r²SCAN+rVV10 run on H2NiO2 [P-3m1], at 0.5 GPa finished: average volume per atom = 7.4 A^3/atom; vs measured: H2NiO2 (P-3m1) at ambient pressure: volume = 7.80 Å³/atom (293 K, diffraction)
GLLB-SC run on PbZrO₃ (PZO) [Amm2], under biaxial strain of -3% in the (001) plane finished: average electron effective mass = 0.41 m0